How well do first-principles methods describe cubic K2LiAlF6?

Volume. In the lab it is 12.06 Å³/atom (diffraction). Calculations give 12.7 Å³/atom with SevenNet-0 (machine-learned potential), 11.96 Å³/atom with r²SCAN and 12.71 Å³/atom with GGA-PBE.

Lattice constant a. Experiment gives 7.842 Å (single crystal, single-crystal X-ray diffraction) and 7.865 Å (cubic elpasolite, high-pressure form). Calculations give 7.976 Å with GGA-PBE.